DFT results

formula	space group	experiment	method	V/N [Å3/atom]
La₂Ni₂FeRuAl₄	#115	-	SevenNet-l3i5 (machine-learned potential)	17.8
ordered Hg₀.₇₅Zn₀.₂₅Te	#121	-	Stillinger-Weber (force field)	32.3
chromium thiophosphate (CrPS₄)	#12	CrPS4 (C2): volume 20.16 Å³/atom (diffraction)	rev-vdW-DF2	19.9
Zr₃Ni₄Si₄	#71	-	SG4	14.0
BeAg₂SiTe₃Se	#1	-	DFT-PBEsol	25.8
ordered FeSi₀.₇₅Ge₁.₂₅	#5	-	PET-OMat-S (machine-learned potential)	16.2
Pt₅Al	#123	-	DFT-PBEsol	14.7
HfZr₂AlN	#63	-	PET-OMAD-S (machine-learned potential)	16.9